Q: What does HSE06@PBE give for a 2D slab of MoSSe2TeW?
A: The calculated band gap is 1.99 eV.

Q: What does PBE0@PBE give for yttrium orthoniobate(100) [P2_1, No. 4] (5.2-Å-thick slab)?
A: The conduction band minimum below the vacuum level is 3.09 eV.

Measurements on NiGe (Pnma) find a = 5.381, b = 3.428, c = 5.811 Å (diffraction, on the paper's own axes).
Q: What does DFT-PBEsol give for orthorhombic nickel monogermanide?
A: The lattice parameter along the a axis is 5.323 Å, the unit-cell parameter b is 3.426 Å, the c is 5.741 Å, the crystallographic density Dx is 8.330 g/cm3, the average nearest-neighbour interatomic distance is 2.323 Å and the minimum interatomic distance is 2.323 Å.

Q: What does DFT-PBE give for the (001) surface of Sr2CuO4 [I4/mmm] (12.1 Å film) (remark: doubtful: it includes the strain energy of another functional's geometry)?
A: The surface formation energy is 0.43 J/m2.

Q: What does PBE+D3(BJ) give for As substituting for S in VSSe [P63mc] (1 in 8)?
A: The lattice parameter along the a axis is 3.212 Å, the c is 11.79 Å, the average bond length at the dopant site (3 nearest neighbors) is 2.488 Å and the atomic volume change ΔΩ/Ω0 is -0.055 %.

Task: estimate the rev-vdW-DF2 result for a 2D slab of BiSbTe3 [C2/m, No. 12] (thickness 1 layer).
Answer: ionization energy 5.32 eV

Q: What does DFT (LDA) give for P replacing Te (site 1 of 2) in a sheet of GeSb2Se2Te2 (1 of 8 replaced) (remark: doubtful: it includes the strain energy of another functional's geometry)?
A: The substitutional energy is 0.71 eV.

Q: What does rev-vdW-DF2 give for a sheet of graphite (C) [P63/mmc] (2 layers)?
A: The lowest optical phonon frequency at Γ (imaginary shown as negative) is 33.20 cm-1.